Calculated properties

Crystal	Symmetry	Case	Theory	Remark	Result	experimental value
NiBaO₃	Pnma, #62	temperature: 300	Boltzmann equation in the hybrid HSE06	-	average lattice thermal conductivity at 300 K from the Boltzmann transport equation (HSE06) 14.70 W/mK; HSE06 lattice thermal conductivity along the least conductive direction at 300 K 2.72 W/mK; κ_lat anisotropy (most conductive over least conductive direction) at T = 300 K in HSE06 14.1; mode-averaged phonon linewidth normalized by frequency at 300 K with the HSE06 hybrid functional 1.3 %; ratio of coherences' conductivity κ_C to total lattice thermal conductivity at 300 K (Boltzmann equation, HSE06) 4.40 %	-
PtNiO₃	R3c, #161	temperature: 300	Boltzmann equation in the hybrid HSE06	without scattering by spins	average lattice thermal conductivity at 300 K from the Boltzmann transport equation (HSE06) 45.29 W/mK; lowest directional lattice thermal conductivity at 300 K from the Boltzmann transport equation with HSE06 42.70 W/mK; κ_ph anisotropy ratio (max/min, 300 K, HSE06-BTE) 1.18	-
gamma-LiBO₂	-	temperature: 300	Boltzmann equation in the hybrid HSE06	-	average lattice thermal conductivity at 300 K from the Boltzmann transport equation (HSE06) 36.76 W/mK; lowest directional lattice thermal conductivity at 300 K from the Boltzmann transport equation with HSE06 35.98 W/mK; κ_ph anisotropy ratio (max/min, 300 K, HSE06-BTE) 1.07; average phonon linewidth as a percentage of frequency at 300 K from a BTE calculation at the HSE06 level 0.75 %; ratio of coherences' conductivity κ_C to total lattice thermal conductivity at 300 K (Boltzmann equation, HSE06) 1.35 %	-
GaAuO₂	R3̄m, #166	temperature: 300	Boltzmann equation in the hybrid HSE06	-	average lattice thermal conductivity at 300 K from the Boltzmann transport equation (HSE06) 23.47 W/mK; lowest directional lattice thermal conductivity at 300 K from the Boltzmann transport equation with HSE06 19.83 W/mK; κ_ph anisotropy ratio (max/min, 300 K, HSE06-BTE) 1.55; average phonon linewidth as a percentage of frequency at 300 K from a BTE calculation at the HSE06 level 1.50 %; ratio of coherences' conductivity κ_C to total lattice thermal conductivity at 300 K (Boltzmann equation, HSE06) 1.00 %	-
In2TeO6	P42/mnm	temperature: 300	Boltzmann equation in the hybrid HSE06	-	average lattice thermal conductivity at 300 K from the Boltzmann transport equation (HSE06) 20.90 W/mK; lowest directional lattice thermal conductivity at 300 K from the Boltzmann transport equation with HSE06 20.16 W/mK; κ_ph anisotropy ratio (max/min, 300 K, HSE06-BTE) 1.11; average phonon linewidth as a percentage of frequency at 300 K from a BTE calculation at the HSE06 level 1.10 %; ratio of coherences' conductivity κ_C to total lattice thermal conductivity at 300 K (Boltzmann equation, HSE06) 1.69 %	-
RbTe₂O₆	R3̄m, #166	temperature: 300	Boltzmann equation in the hybrid HSE06	-	average lattice thermal conductivity at 300 K from the Boltzmann transport equation (HSE06) 1.53 W/mK; lowest directional lattice thermal conductivity at 300 K from the Boltzmann transport equation with HSE06 1.48 W/mK; κ_ph anisotropy ratio (max/min, 300 K, HSE06-BTE) 1.05; average phonon linewidth as a percentage of frequency at 300 K from a BTE calculation at the HSE06 level 5.94 %; ratio of coherences' conductivity κ_C to total lattice thermal conductivity at 300 K (Boltzmann equation, HSE06) 32.41 %	-
Ga₂Ge₃O₉	Cm, #8	temperature: 300	Boltzmann equation in the hybrid HSE06	-	average lattice thermal conductivity at 300 K from the Boltzmann transport equation (HSE06) 19.03 W/mK; HSE06 lattice thermal conductivity along the least conductive direction at 300 K 8.90 W/mK; κ_ph anisotropy ratio (max/min, 300 K, HSE06-BTE) 3.54; average phonon linewidth as a percentage of frequency at 300 K from a BTE calculation at the HSE06 level 1.07 %; ratio of coherences' conductivity κ_C to total lattice thermal conductivity at 300 K (Boltzmann equation, HSE06) 2.13 %	-
Sc₂Zn₄AgNaO₈	R3̄m, #166	temperature: 300	Boltzmann equation in the hybrid HSE06	-	average lattice thermal conductivity at 300 K from the Boltzmann transport equation (HSE06) 13.15 W/mK; lowest directional lattice thermal conductivity at 300 K from the Boltzmann transport equation with HSE06 5.23 W/mK; κ_ph anisotropy ratio (max/min, 300 K, HSE06-BTE) 3.28; average phonon linewidth as a percentage of frequency at 300 K from a BTE calculation at the HSE06 level 1.53 %; ratio of coherences' conductivity κ_C to total lattice thermal conductivity at 300 K (Boltzmann equation, HSE06) 2.09 %	-
AlCoBeO₄	P4₁22, #91	temperature: 300	Boltzmann equation in the hybrid HSE06	-	average lattice thermal conductivity at 300 K from the Boltzmann transport equation (HSE06) 44.34 W/mK; HSE06 lattice thermal conductivity along the least conductive direction at 300 K 43.1 W/mK; κ_ph anisotropy ratio (max/min, 300 K, HSE06-BTE) 1.09; average phonon linewidth as a percentage of frequency at 300 K from a BTE calculation at the HSE06 level 0.33 %; ratio of coherences' conductivity κ_C to total lattice thermal conductivity at 300 K (Boltzmann equation, HSE06) 1.34 %	-
ordered MgSn₀.₅Ge₀.₅N₂	I4̄, #82	temperature: 300	Boltzmann equation in the hybrid HSE06	-	average lattice thermal conductivity at 300 K from the Boltzmann transport equation (HSE06) 48.76 W/mK; HSE06 lattice thermal conductivity along the least conductive direction at 300 K 47.3 W/mK; κ_ph anisotropy ratio (max/min, 300 K, HSE06-BTE) 1.09; average phonon linewidth as a percentage of frequency at 300 K from a BTE calculation at the HSE06 level 0.39 %; ratio of coherences' conductivity κ_C to total lattice thermal conductivity at 300 K (Boltzmann equation, HSE06) 0.21 %	-
IrRhAg₂S₄	P3̄m1, #164	temperature: 300	Boltzmann equation in the hybrid HSE06	-	average lattice thermal conductivity at 300 K from the Boltzmann transport equation (HSE06) 28.31 W/mK; HSE06 lattice thermal conductivity along the least conductive direction at 300 K 20.46 W/mK; κ_lat anisotropy (most conductive over least conductive direction) at T = 300 K in HSE06 1.6; mode-averaged phonon linewidth normalized by frequency at 300 K with the HSE06 hybrid functional 1.4 %; ratio of coherences' conductivity κ_C to total lattice thermal conductivity at 300 K (Boltzmann equation, HSE06) 0.27 %	-
antifluorite Li₂O	-	temperature: 300, grain: 20	Boltzmann equation in the hybrid HSE06	-	average lattice thermal conductivity at 300 K from the Boltzmann transport equation (HSE06) 20.81 W/mK; lowest directional lattice thermal conductivity at 300 K from the Boltzmann transport equation with HSE06 20.81 W/mK; κ_ph anisotropy ratio (max/min, 300 K, HSE06-BTE) 1.00; average phonon linewidth as a percentage of frequency at 300 K from a BTE calculation at the HSE06 level 2.26 %; ratio of coherences' conductivity κ_C to total lattice thermal conductivity at 300 K (Boltzmann equation, HSE06) 3.16 %; average lattice thermal conductivity at 300 K for a grain size of 20 nm (HSE06) 12.3 W/mK	-
Ti₄O₅N₂	P1̄, #2	temperature: 300	Boltzmann equation in the hybrid HSE06	-	average lattice thermal conductivity at 300 K from the Boltzmann transport equation (HSE06) 3.29 W/mK; lowest directional lattice thermal conductivity at 300 K from the Boltzmann transport equation with HSE06 2.87 W/mK; κ_ph anisotropy ratio (max/min, 300 K, HSE06-BTE) 1.31; average phonon linewidth as a percentage of frequency at 300 K from a BTE calculation at the HSE06 level 5.48 %; ratio of coherences' conductivity κ_C to total lattice thermal conductivity at 300 K (Boltzmann equation, HSE06) 33.98 %	-
GaCoO₃	C2/m, #12	temperature: 300	Boltzmann equation in the hybrid HSE06	-	average lattice thermal conductivity at 300 K from the Boltzmann transport equation (HSE06) 49.73 W/mK; HSE06 lattice thermal conductivity along the least conductive direction at 300 K 28.6 W/mK; κ_ph anisotropy ratio (max/min, 300 K, HSE06-BTE) 2.75; average phonon linewidth as a percentage of frequency at 300 K from a BTE calculation at the HSE06 level 0.49 %; ratio of coherences' conductivity κ_C to total lattice thermal conductivity at 300 K (Boltzmann equation, HSE06) 0.32 %	-
π-YBO₃	-	temperature: 300	Boltzmann equation in the hybrid HSE06	-	average lattice thermal conductivity at 300 K from the Boltzmann transport equation (HSE06) 6.51 W/mK; HSE06 lattice thermal conductivity along the least conductive direction at 300 K 5.60 W/mK; κ_ph anisotropy ratio (max/min, 300 K, HSE06-BTE) 1.41; average phonon linewidth as a percentage of frequency at 300 K from a BTE calculation at the HSE06 level 1.80 %; ratio of coherences' conductivity κ_C to total lattice thermal conductivity at 300 K (Boltzmann equation, HSE06) 8.00 %	-
MoP2S2	P3m1	temperature: 300	Boltzmann equation in the hybrid HSE06+D3	-	average lattice thermal conductivity at 300 K from the Boltzmann transport equation (HSE06) 46.11 W/mK; lowest directional lattice thermal conductivity at 300 K from the Boltzmann transport equation with HSE06 1.27 W/mK; κ_ph anisotropy ratio (max/min, 300 K, HSE06-BTE) 54.02; average phonon linewidth as a percentage of frequency at 300 K from a BTE calculation at the HSE06 level 0.28 %; ratio of coherences' conductivity κ_C to total lattice thermal conductivity at 300 K (Boltzmann equation, HSE06) 0.13 %	-
zinc-blende CdSe	-	temperature: 300	Boltzmann equation in the hybrid HSE06	-	average lattice thermal conductivity at 300 K from the Boltzmann transport equation (HSE06) 10.19 W/mK; lowest directional lattice thermal conductivity at 300 K from the Boltzmann transport equation with HSE06 10.19 W/mK; κ_ph anisotropy ratio (max/min, 300 K, HSE06-BTE) 1.00; average phonon linewidth as a percentage of frequency at 300 K from a BTE calculation at the HSE06 level 2.85 %; ratio of coherences' conductivity κ_C to total lattice thermal conductivity at 300 K (Boltzmann equation, HSE06) 1.45 %	CdSe (P63mc): thermal conductivity 9 W/(m K) (300 K, approximate)
Dy₃O₄F	R3̄m, #166	temperature: 300	Boltzmann equation in the hybrid HSE06	-	average lattice thermal conductivity at 300 K from the Boltzmann transport equation (HSE06) 2.85 W/mK; lowest directional lattice thermal conductivity at 300 K from the Boltzmann transport equation with HSE06 2.16 W/mK; κ_ph anisotropy ratio (max/min, 300 K, HSE06-BTE) 1.48; average phonon linewidth as a percentage of frequency at 300 K from a BTE calculation at the HSE06 level 4.04 %; ratio of coherences' conductivity κ_C to total lattice thermal conductivity at 300 K (Boltzmann equation, HSE06) 17.44 %	-
Ta₂Zr₂O₉	P2/m, #10	temperature: 300, grain: 20	Boltzmann equation in the hybrid HSE06	-	average lattice thermal conductivity at 300 K from the Boltzmann transport equation (HSE06) 8.92 W/mK; lowest directional lattice thermal conductivity at 300 K from the Boltzmann transport equation with HSE06 3.18 W/mK; κ_ph anisotropy ratio (max/min, 300 K, HSE06-BTE) 4.03; average phonon linewidth as a percentage of frequency at 300 K from a BTE calculation at the HSE06 level 2.30 %; ratio of coherences' conductivity κ_C to total lattice thermal conductivity at 300 K (Boltzmann equation, HSE06) 5.00 %; average lattice thermal conductivity at 300 K for a grain size of 20 nm (HSE06) 5.1 W/mK	-
Y2GeO5	Pnma	temperature: 300	Boltzmann equation in the hybrid HSE06	-	average lattice thermal conductivity at 300 K from the Boltzmann transport equation (HSE06) 8.15 W/mK; lowest directional lattice thermal conductivity at 300 K from the Boltzmann transport equation with HSE06 6.32 W/mK; κ_ph anisotropy ratio (max/min, 300 K, HSE06-BTE) 1.80; average phonon linewidth as a percentage of frequency at 300 K from a BTE calculation at the HSE06 level 2.11 %; ratio of coherences' conductivity κ_C to total lattice thermal conductivity at 300 K (Boltzmann equation, HSE06) 6.59 %	-
CrCaKO₄F	P2₁/c, #14	temperature: 300	Boltzmann equation in the hybrid HSE06	-	average lattice thermal conductivity at 300 K from the Boltzmann transport equation (HSE06) 0.84 W/mK; lowest directional lattice thermal conductivity at 300 K from the Boltzmann transport equation with HSE06 0.66 W/mK; κ_ph anisotropy ratio (max/min, 300 K, HSE06-BTE) 1.52; average phonon linewidth as a percentage of frequency at 300 K from a BTE calculation at the HSE06 level 7.95 %; ratio of coherences' conductivity κ_C to total lattice thermal conductivity at 300 K (Boltzmann equation, HSE06) 47.53 %	-
SiB₂O₅	P2₁, #4	temperature: 300	Boltzmann equation in the hybrid HSE06	-	average lattice thermal conductivity at 300 K from the Boltzmann transport equation (HSE06) 20.55 W/mK; HSE06 lattice thermal conductivity along the least conductive direction at 300 K 14.2 W/mK; κ_ph anisotropy ratio (max/min, 300 K, HSE06-BTE) 2.04; average phonon linewidth as a percentage of frequency at 300 K from a BTE calculation at the HSE06 level 0.49 %; ratio of coherences' conductivity κ_C to total lattice thermal conductivity at 300 K (Boltzmann equation, HSE06) 1.88 %	-
1T-SnSe₂	-	temperature: 300	Boltzmann equation in the hybrid HSE06+D3	-	average lattice thermal conductivity at 300 K from the Boltzmann transport equation (HSE06) 7.06 W/mK; lowest directional lattice thermal conductivity at 300 K from the Boltzmann transport equation with HSE06 2.10 W/mK; κ_ph anisotropy ratio (max/min, 300 K, HSE06-BTE) 4.54; average phonon linewidth as a percentage of frequency at 300 K from a BTE calculation at the HSE06 level 1.64 %; ratio of coherences' conductivity κ_C to total lattice thermal conductivity at 300 K (Boltzmann equation, HSE06) 1.27 %	thermal conductivity 0.9 W/(m K) (single crystal, along c, 300 K, laser flash)
GaMnBiO₅	Pbam, #55	temperature: 300	Boltzmann equation in the hybrid HSE06	without scattering by spins	average lattice thermal conductivity at 300 K from the Boltzmann transport equation (HSE06) 3.40 W/mK; lowest directional lattice thermal conductivity at 300 K from the Boltzmann transport equation with HSE06 3.18 W/mK; κ_ph anisotropy ratio (max/min, 300 K, HSE06-BTE) 1.16	-
RbGaSi7P2	P21/m	temperature: 300	Boltzmann equation in the hybrid HSE06	-	average lattice thermal conductivity at 300 K from the Boltzmann transport equation (HSE06) 9.18 W/mK; lowest directional lattice thermal conductivity at 300 K from the Boltzmann transport equation with HSE06 2.11 W/mK; κ_ph anisotropy ratio (max/min, 300 K, HSE06-BTE) 7.01; average phonon linewidth as a percentage of frequency at 300 K from a BTE calculation at the HSE06 level 0.61 %; ratio of coherences' conductivity κ_C to total lattice thermal conductivity at 300 K (Boltzmann equation, HSE06) 2.12 %	-
YVO4	I41/amd	temperature: 300	Boltzmann equation in the hybrid HSE06	-	average lattice thermal conductivity at 300 K from the Boltzmann transport equation (HSE06) 8.90 W/mK; HSE06 lattice thermal conductivity along the least conductive direction at 300 K 7.60 W/mK; κ_ph anisotropy ratio (max/min, 300 K, HSE06-BTE) 1.49; average phonon linewidth as a percentage of frequency at 300 K from a BTE calculation at the HSE06 level 1.90 %	thermal conductivity 12.1 W/(m K) (along c, 295 K, quasi-one-dimensional flash method)
ZnO	F-43m	temperature: 300, grain: 20	Boltzmann equation in the hybrid HSE06	-	average lattice thermal conductivity at 300 K from the Boltzmann transport equation (HSE06) 59.80 W/mK; lowest directional lattice thermal conductivity at 300 K from the Boltzmann transport equation with HSE06 59.80 W/mK; κ_ph anisotropy ratio (max/min, 300 K, HSE06-BTE) 1.00; average phonon linewidth as a percentage of frequency at 300 K from a BTE calculation at the HSE06 level 0.82 %; ratio of coherences' conductivity κ_C to total lattice thermal conductivity at 300 K (Boltzmann equation, HSE06) 0.66 %; average lattice thermal conductivity at 300 K for a grain size of 20 nm (HSE06) 11.9 W/mK	ZnO (P63mc): thermal conductivity 60 W/(m K) (300 K)
Be₂PoTe	P4̄m2, #115	temperature: 300	Boltzmann equation in the hybrid HSE06	-	average lattice thermal conductivity at 300 K from the Boltzmann transport equation (HSE06) 48.79 W/mK; lowest directional lattice thermal conductivity at 300 K from the Boltzmann transport equation with HSE06 37.53 W/mK; κ_ph anisotropy ratio (max/min, 300 K, HSE06-BTE) 1.45; average phonon linewidth as a percentage of frequency at 300 K from a BTE calculation at the HSE06 level 0.34 %; ratio of coherences' conductivity κ_C to total lattice thermal conductivity at 300 K (Boltzmann equation, HSE06) 0.11 %	-
ordered W₀.₅Mo₀.₅S₂	P6̄m2, #187	temperature: 300	Boltzmann equation in the hybrid HSE06+D3	-	average lattice thermal conductivity at 300 K from the Boltzmann transport equation (HSE06) 110.24 W/mK; lowest directional lattice thermal conductivity at 300 K from the Boltzmann transport equation with HSE06 4.19 W/mK; κ_ph anisotropy ratio (max/min, 300 K, HSE06-BTE) 38.95; average phonon linewidth as a percentage of frequency at 300 K from a BTE calculation at the HSE06 level 0.10 %; ratio of coherences' conductivity κ_C to total lattice thermal conductivity at 300 K (Boltzmann equation, HSE06) 0.00 %	-
Mg2BeS3	Imm2	temperature: 300	Boltzmann equation in the hybrid HSE06	-	average lattice thermal conductivity at 300 K from the Boltzmann transport equation (HSE06) 21.22 W/mK; HSE06 lattice thermal conductivity along the least conductive direction at 300 K 20.2 W/mK; κ_ph anisotropy ratio (max/min, 300 K, HSE06-BTE) 1.12; average phonon linewidth as a percentage of frequency at 300 K from a BTE calculation at the HSE06 level 0.82 %; ratio of coherences' conductivity κ_C to total lattice thermal conductivity at 300 K (Boltzmann equation, HSE06) 0.88 %	-
CaCo5O10	C2/c	temperature: 300	Boltzmann equation in the hybrid HSE06	without scattering by spins, k-mesh untested	average lattice thermal conductivity at 300 K from the Boltzmann transport equation (HSE06) 27.08 W/mK; lowest directional lattice thermal conductivity at 300 K from the Boltzmann transport equation with HSE06 2.26 W/mK; κ_ph anisotropy ratio (max/min, 300 K, HSE06-BTE) 19.58	-
Sn₂As₅	C2/m, #12	temperature: 300	Boltzmann equation in the hybrid HSE06	-	average lattice thermal conductivity at 300 K from the Boltzmann transport equation (HSE06) 6.98 W/mK; lowest directional lattice thermal conductivity at 300 K from the Boltzmann transport equation with HSE06 1.65 W/mK; κ_ph anisotropy ratio (max/min, 300 K, HSE06-BTE) 10.02; average phonon linewidth as a percentage of frequency at 300 K from a BTE calculation at the HSE06 level 0.56 %; ratio of coherences' conductivity κ_C to total lattice thermal conductivity at 300 K (Boltzmann equation, HSE06) 1.13 %	-